Computed values

PW91 gives a sheet of Sb2Se2Te (under -1.6% of biaxial strain in its plane) a calculated widest gap near the Fermi level of 0.917 eV and a calculated gap between filled and empty levels of 0.917 eV.
When MgSiN2 (Pna21) is measured, the smallest direct gap is 6.35 eV (film, optical transmittance). HSE06@PBE predicts that chalcopyrite magnesium silicon nitride(110) [I-42d] (6.5 Å film) has a calculated smallest direct gap of 3.890 eV.
LDA predicts that InGaAlN<sub>3</sub> [P2<sub>1</sub>] has a mean electron mass of 0.20 electron masses.
LDA predicts that ordered Sn<sub>0.9</sub>Si<sub>0.1</sub> [Cm] has a density of states within about 0.4 eV of the Fermi level of 0.091 states/eV per atom.
PBE+D3(BJ) predicts that a 2D form of SnPt<sub>2</sub>S<sub>6</sub> [P-31m] (1 layer) has a cleavage energy of 0.37 J/m².
r²SCAN+rVV10 predicts that ordered Mg<sub>0.2</sub>Zn<sub>0.8</sub>S(100) [I-4] (4.3 Å film) has an ionization potential of 6.64 eV.
PBEsol predicts that CoAg(11-20) [P-6m2] (8.0 Å film) has a net moment of 0.86 μB per atom.
r²SCAN+rVV10 gives B<sub>O</sub> in Mg<sub>6</sub>SnPbO<sub>2</sub> [I4/mmm] (1 in 6) (remark: doubtful: it includes the strain energy of another functional's geometry) a substitution energy of 6.99 eV.